Q: What does DFT-PBEsol give for C1 Hf4 N3 in No. 164 (lattice fixed to that of Nb$_{4}$CN$_{3}$)?
A: The phonon-limited resistivity at 300 K is 14.2 μΩ cm.

Q: What does DFT-r2SCAN give for B2 Cu1 Mo2 in No. 71?
A: The phonon-limited resistivity at 300 K is 17.0 μΩ cm.

Q: What does DFT-r2SCAN give for Ag1 Mg1 Ru1 Zr1 in No. 99 (lattice fixed to that of MgZrRuRh)?
A: The phonon-limited resistivity at 300 K is 20.2 μΩ cm.

Q: What does DFT-r2SCAN give for Ge1 Hf2 in No. 140?
A: The phonon-limited resistivity at 300 K is 22.9 μΩ cm.
In experiments on Ge1 Hf2 (I4/mcm), the resistivity is 40 μΩ cm (polycrystal, 293 K, four-probe).

Task: estimate the DFT-PBEsol result for Ir1 Si5 Ti2 in No. 21.
Answer: phonon-limited resistivity at 300 K 95.1 μΩ cm

Task: estimate the DFT-r2SCAN result for ordered LuW$_{0.5}$Mo$_{0.5}$ in No. 99 (lattice fixed to that of Sc$_{2}$WMo).
Answer: phonon-limited resistivity at 300 K 22.2 μΩ cm

Q: What does DFT-PBEsol give for Hf4C2AsSe in P-6m2?
A: The phonon-limited resistivity at 300 K is 23.0 μΩ cm.

Q: What does DFT-r2SCAN give for B1 La1 Pt1 Rh2 in No. 123?
A: The phonon-limited resistivity at 300 K is 19.6 μΩ cm.